Experimentally, Mg0.5Zn0.5O (alloy, P63mc) has a band gap of 4.5 eV (film).
Q: What does GW (G0W0 from PBE) give for ordered Mg₀.₅Zn₀.₅O (No. 8)?
A: The calculated smallest valence-to-conduction band gap at the same k-point is 3.730 eV.

Task: estimate the GGA-PBEsol result for a two-dimensional crystal of iron selenide (+1.6% equibiaxial in-plane strain) (remark: doubtful).
Answer: frequency of the lowest Γ-point optical mode (negative values denote imaginary frequencies) 150.7 cm⁻¹

Task: estimate the PBE0@PBE result for Ba₃ZrSn₂O₉ (No. 123) ((001) plane strained biaxially by +1.2%).
Answer: calculated smallest valence-to-conduction band gap at the same k-point 3.669 eV

Task: estimate the GGA-PBEsol result for hexagonal lanthanum oxysulfide ((112̄0) in-plane biaxial strain of +2.4%, no out-of-plane cell relaxation).
Answer: energy difference ΔE with respect to the unstrained lattice 15.29 meV per atom and half-trace of the in-plane stress tensor (compression negative) 5.229 GPa